Ge2SiC in R-3m (at p = 1 GPa) was studied in GFN1-xTB (tight binding), where its cell volume per atom equals 19 Å³ per atom.
Within r²SCAN, Zn3MgCdO5 in P1 (-1.2% strain applied along the [010] axis) is found to have a cell volume per atom of 13 Å³ per atom.
When AlAgTe2 (I-42d) is measured, the volume is 29.31 Å³/atom (diffraction). AlAgTe2 in Cm was studied in r²SCAN, where its cell volume per atom equals 31 Å³ per atom.
Within HSE06, Al3BN4 in Imm2 is found to have a cell volume per atom of 9 Å³ per atom.
Within SevenNet-l3i5 (machine-learned potential), Sr4CuAuAs2 in I4mm is found to have a cell volume per atom of 28 Å³ per atom.
Within MACE-MPA-0 (machine-learned potential), Mn6GaSn in P4/mmm (remark: not the ground state) is found to have a cell volume per atom of 14 Å³ per atom.
Experiment gives AuCl3 (P21/c) at ambient pressure a volume of 26.81 Å³/atom (diffraction). Within r2SCAN+D3(BJ), AuCl3 in P2_1/c (at p = 1 GPa) is found to have a cell volume per atom of 24 Å³ per atom.
Within PBEsol, AlCu5NiRu in Pmm2 (at p = 2 GPa) is found to have a cell volume per atom of 12 Å³ per atom.
Within HSEsol, LiPt3Sr2Sb4 in P-4m2 is found to have a cell volume per atom of 23 Å³ per atom.
CoIr2Nb in P4/mmm was studied in r²SCAN, where its cell volume per atom equals 14 Å³ per atom.
Cr3Ge in Fm-3m was studied in PBEsol (remark: doubtful), where its cell volume per atom equals 12 Å³ per atom.
Within PET-OMAD-S (machine-learned potential), CuScF4 in P-43m (at 4 GPa) is found to have a cell volume per atom of 15 Å³ per atom.